First-principles data

At the derived from HSE06, and from the study of doping limits (r2SCAN, against HSE06's band edges) level, Ba5SrO6 [C2/m] shows a span between the two doping limits of 3.73 eV. According to an optimally tuned hybrid with spin-orbit coupling, MgSnAsP [I2_12_12_1] has a theoretical band gap of 1.84 eV. According to DFT-r2SCAN, La2Mg5Ag5 [Pmmm] has an energy of formation of -0.24 eV/atom. At the the study of a defect (r2SCAN, against HSE06's band edges) level, zinc at an interstitial site (Zn(i)) in ε-Bi2O3 shows a defect's formation energy in mid-gap, under the growth that favours it of 1.11 eV and an interstitial's formation energy in mid-gap, from its element of -0.03 eV. At the r2SCAN0 level, orthorhombic LaGaO3 shows an energy of formation of -3.04 eV/atom. According to G0W0 from r2SCAN, Sr2InTaO6 [P2_1/c] (start: r²SCAN) has a least direct gap by G0W0 from r2SCAN of 6.60 eV and an excess of the least direct gap over the band gap by G0W0 from r2SCAN of 0.12 eV. In the lab, it shows a band gap of 3.84 eV (powder, diffuse reflectance). At the DFT-r2SCAN level, Ti3Ru [Immm] shows a theoretical band gap of 0.00 eV. At the DFT-r2SCAN level, the (10-1) ScMgCo4B4 surface [P2_1/m] (spin-restricted) shows a work function of 4.23 eV. At the DFT-r2SCAN level, Mg2Nb2O7 [P21/c] shows a net moment of 0.00 μB/atom. According to DFT-r2SCAN, a neutral vacancy on the oxygen sublattice (V(O)) in SrCaTi2O6 [Cmcm] (O-rich) has a defect formation energy of 5.33 eV. At the DFT-HSE06 level, cubic InN shows a theoretical band gap of 0.47 eV. As measured, it has a band gap of 0.61 eV (zincblende, direct). According to DFT-r2SCAN, Cs2SiS3 [C2/m] has a volume of 33.7 Å³/atom. According to evGW0 from r2SCAN, CaGa2O4 [Pna2_1] has a least direct gap by evGW0 of 6.08 eV. According to DFT (LDA), the (010) Zr3ZnO surface [Cmcm] has a work function of 3.78 eV. According to r2SCAN0, Sr24CeHf5O36 [P-3] has a theoretical band gap of 5.74 eV. At the DFT-r2SCAN level, a neutral O vacancy in LuPa2O6 [Immm] shows a change of the net moment by a vacancy of -0.03 μB.